r2SCAN+rVV10 gives K₃CrS₂F₄ [No. 2] a V/N of 19.3 A^3/atom. r2SCAN+rVV10 predicts that LiAgAl₂S₄ [No. 4] has a V/N of 20.3 A^3/atom. Experimentally, TiNI (Pmmn) has a volume of 20.68 Å³/atom (diffraction). DFT (PBE) predicts that TiNI [No. 59] has a V/N of 23.7 A^3/atom. r2SCAN+D4 gives H2SiO [R-3] a V/N of 14.3 A^3/atom. r2SCAN+rVV10 gives SnBr₂ [No. 176] a V/N of 31.8 A^3/atom. DFT (PBE) predicts that Zr₂Ti₇O₉ [No. 189] has a V/N of 11.1 A^3/atom. r2SCAN meta-GGA predicts that Ag₂ZnHfTe₄ [No. 111] has a V/N of 32.7 A^3/atom. r2SCAN meta-GGA gives K2Cu9S8 [Immm] a V/N of 17.8 A^3/atom. r2SCAN meta-GGA gives TaCo₂Os [No. 123] a V/N of 13.2 A^3/atom. r2SCAN meta-GGA gives Mn3Pb2 [Ibam] a V/N of 21.5 A^3/atom. r2SCAN+U+rVV10 predicts that Cr(AsF₆)F₂ [No. 15] has a V/N of 15.5 A^3/atom. r2SCAN meta-GGA predicts that Ti₅In₃ [No. 123] has a V/N of 18.8 A^3/atom. r2SCAN meta-GGA gives UIrGe [No. 189] a V/N of 19.1 A^3/atom. r2SCAN meta-GGA gives CoB2O4 [Imm2] a V/N of 8.3 A^3/atom. When LaCuOSe (P4/nmm) is measured, the volume is 18.19 Å³/atom (diffraction). r2SCAN+rVV10 gives LaCuOSe [No. 129] a V/N of 17.8 A^3/atom. r2SCAN meta-GGA predicts that Li2Mn3O(BO3)2 [Cc] has a V/N of 10.4 A^3/atom.